First-principles data

Within DFT (r2SCAN), LaIrGe (space group P63/mmc) is found to have a magnitude of the Ge quadrupole coupling constant of 47.5 MHz and a highest NQR transition frequency for Ge of 7.91 MHz. Within DFT (r2SCAN), YRuAl11 (space group C2/m) is found to have an incompressibility of 103 GPa. Within r2SCAN+U+rVV10, cesium copper tribromide (space group C222_1) is found to have a d_NN(Cu–Br) of 2.39 angstrom and a d_NN(Cs–Br) of 3.63 angstrom. NbW2Mo (space group Fm-3m) was studied in DFT (r2SCAN), where its free-carrier plasma frequency equals 7.16 eV, its square root of the mean-square Fermi velocity equals 8.50 ×10⁵ m/s and its product of resistivity and mean free path equals 9.15 ×10⁻¹⁶ Ω m². ZrMnAu6 (space group C2/m) was studied in DFT (r2SCAN), where its atomic volume equals 17.7 Å³ per atom. CuFeCr2O7 (space group P1) was studied in r2SCAN+U, where its atomic volume equals 11.7 Å³ per atom. Ta2Se (space group C2/m) was studied in DFT (r2SCAN), where its atomic volume equals 18.5 Å³ per atom. Experiment gives Ta2Se (P4/nmm) a volume of 18.67 Å³/atom (diffraction). ScCuGe2 (space group Cmcm) was studied in DFT (r2SCAN), where its mean atoms-in-molecules (AIM) basin volume for Sc equals 12.4 Å3, its mean atoms-in-molecules (AIM) basin volume for Cu equals 14.9 Å3 and its mean atoms-in-molecules (AIM) basin volume for Ge equals 20.3 Å3. La8CoNi2Ir (space group P2/m) was studied in DFT (r2SCAN), where its small-sphere absorption in water over the 400–700 nm range equals 17 μm²/μm³ and its small-sphere absorption in water over the 700–1350 nm range equals 5.4 μm²/μm³. Within DFT (r2SCAN), Sr2PdPt3Ge4 (space group P-4m2) is found to have a principal EFG component V_zz at the Sr site of 1.24 ×10²¹ V/m², an asymmetry parameter η of the Sr EFG tensor of 0.70, a magnitude of the Sr quadrupole coupling constant of 9.13 MHz, a highest NQR transition frequency for Sr of 1.46 MHz, a principal EFG component V_zz at the Pd site of 6.41 ×10²¹ V/m² and an asymmetry parameter η of the Pd EFG tensor of 0.00. Within DFT (r2SCAN), Cu3Sn (space group Pm-3m) is found to have a shear modulus G of 46.7 GPa, a modulus of elasticity in tension of 125 GPa, a ν of 0.33, a theoretical density of 9.15 g/cm3, a bulk modulus −V(∂P/∂V) of 126 GPa and an elastic anisotropy index Aᵁ of 0.29. As measured, Cu3Sn (Pmmn) has a shear modulus of 41.69 GPa (293 K, from Young's modulus and Poisson's ratio measured in compression) and a bulk modulus of 113.8 GPa (ultrasonic pulse-echo). As measured, Cu3Sn (orthorhombic Cu3Ti type, Pmmn) has a density of 8.9 g/cm³. As measured, Cu3Sn (phase not stated) has a Young's modulus of 141 GPa (intermetallic grain in 78Bi-14Cu-8Sn solder, nanoindentation) and a Poisson's ratio of 0.299 (298 K). HfAu2Zn (space group P4/mmm) was studied in DFT (r2SCAN), where its free-carrier plasma energy without interband screening equals 6.57 eV, its smallest principal value of unscreened ħω_p equals 5.42 eV, its lowest plasmon frequency equals 12.29 eV, its negative of the ratio of the real to the imaginary part of the permittivity at 633 nm equals 1.1, its α_s (opaque sample) equals 34 % and its T_vis of a 10 nm film equals 44 %. Within r2SCAN+rVV10, Cs3LaBi2S6 (space group C2/m) is found to have a formation energy from the elements of -1.36 eV per atom. Within r2SCAN+U, Sr2Cu(AsO4)2 (space group C2/m) is found to have a largest sphere-integrated spin magnetic moment of 0.71 μB. Au4Zn5Al (space group C2/m) was studied in DFT (r2SCAN), where its reflectance at 450 nm equals 73 %, its reflectance at 550 nm equals 75 %, its reflectance at 633 nm equals 78 % and its reflectance at 650 nm equals 79 %. Cu10Mn2Fe3Sn5S20 (space group I222) was studied in DFT (r2SCAN), where its hole mass along the a-axis equals 2.8 m0, its hole effective mass along [001] equals 7.8 m0 and its hole eff. mass (b direction) equals 12 m0. DyPt2In (space group P63/mmc) was studied in DFT (r2SCAN), where its small-sphere absorption in water over the 400–700 nm range equals 22 μm²/μm³ and its small-sphere absorption in water over the 700–1350 nm range equals 5.7 μm²/μm³. Within r2SCAN+rVV10, Ba2MgPd3Sb4 (space group P-4m2) is found to have a barium 5d density of states at the Fermi energy per eV per barium atom of 0.24, a palladium 4d density of states at the Fermi energy per eV per palladium atom of 0.29, an antimony 5s density of states at the Fermi energy per eV per antimony atom of 0.024 and an antimony 5p density of states at the Fermi energy per eV per antimony atom of 0.42. SrIrAl9 (space group P63/mmc) was studied in DFT (r2SCAN), where its Im ε_inter at ħω = 0.5 eV equals 46, its Im ε_inter at ħω = 0.75 eV equals 46, its Im ε_inter at ħω = 1 eV equals 43, its Im ε_inter at ħω = 1.25 eV equals 47, its Im ε_inter at ħω = 1.5 eV equals 39 and its Im ε_inter at ħω = 2 eV equals 32. AgBi2F11 (space group Ibam) was studied in DFT (r2SCAN), where its DOS at E_F equals 0.13 per eV per atom. Pb3Po2I2 (space group C2/m) was studied in r2SCAN+rVV10, where its Pb 6s electron count per atom (filled states) equals 2.0, its lead 6s band centre (filled states only, valence band top at zero) equals -7.87 eV, its Pb 6p electron count per atom (filled states) equals 1.8, its Po 6p electron count per atom (filled states) equals 4.3, its polonium 6p band centre (filled states only, valence band top at zero) equals -1.82 eV and its I 5p electron count per atom (filled states) equals 5.3. Within DFT (r2SCAN), LaMgPdSi2 (space group I-4m2) is found to have a real permittivity ε′ at 633 nm of 2.9 and an imaginary permittivity ε″ at 633 nm of 15. Within r2SCAN+rVV10, Na3Dy2TmTe6 (space group C2/m) (remark: 4f levels left out) is found to have a distance to the convex hull of 0.0 meV/atom, a theoretical density of 5.99 g/cm3 and a SOC-corrected formation energy of -1.546 eV per atom. Within DFT (r2SCAN), Cd2SiS4 (space group I-42m) is found to have a r2SCAN gap without SOC of 2.69 eV. Ag3NiPd3O8 (space group C2/m) was studied in r2SCAN+U, where its O 2p electron count per atom (filled states) equals 4.9 and its occupied O 2p band centre relative to E_F equals -4.52 eV. Ag3PTe4 (space group Pmn21) was studied in hybrid DFT (HSE06), where its calculated VBM–CBM gap equals 0.64 eV. Cs3RbK2F6 (space group C2/m) was studied in DFT (r2SCAN), where its atomic volume equals 23.4 Å³ per atom. Within DFT (r2SCAN), La6IrGe2 (space group P-62m) is found to have an interband ε_2 averaged over 800–2500 nm of 44. cesium dichloroiodide (space group R-3m) was studied in r2SCAN + SOC, where its valence-band spin-splitting energy equals 0.00 meV, its linear spin-splitting coefficient for holes equals 0.00 eV Å, its spin splitting Δ_CB equals 0.00 meV and its conduction-band spin-splitting coefficient α equals 0.00 eV Å. Within r2SCAN+rVV10, C12H5N5O2S6 (space group P-1) is found to have an electron DOS effective mass of 7.7 m0, an effective density of states at the conduction band edge at 300 K of 5.4e+20 per cm³, a gap to the next-higher conduction band of 0.00 eV, an effective hole mass of 5.3 m0, an effective hole mass for density of states calculations of 7.1 m0 and an effective valence band density of states (300 K) of 4.8e+20 per cm³. Pt3Sn4 (space group C2/m) was studied in DFT (r2SCAN), where its DOS at E_F with SOC equals 0.31 per eV per atom. Within DFT (r2SCAN), Mn3Co4Ge (space group I4/mmm) is found to have a free-carrier plasma frequency of 2.82 eV, a square root of the mean-square Fermi velocity of 2.28 ×10⁵ m/s, a product of resistivity and mean free path of 16.9 ×10⁻¹⁶ Ω m², a minimum plasma frequency of 2.74 eV, an ω_p,max of 2.95 eV and a product of bulk resistivity and mean free path (ρ_0λ) along the optimal axis of 16.7 ×10⁻¹⁶ Ω m².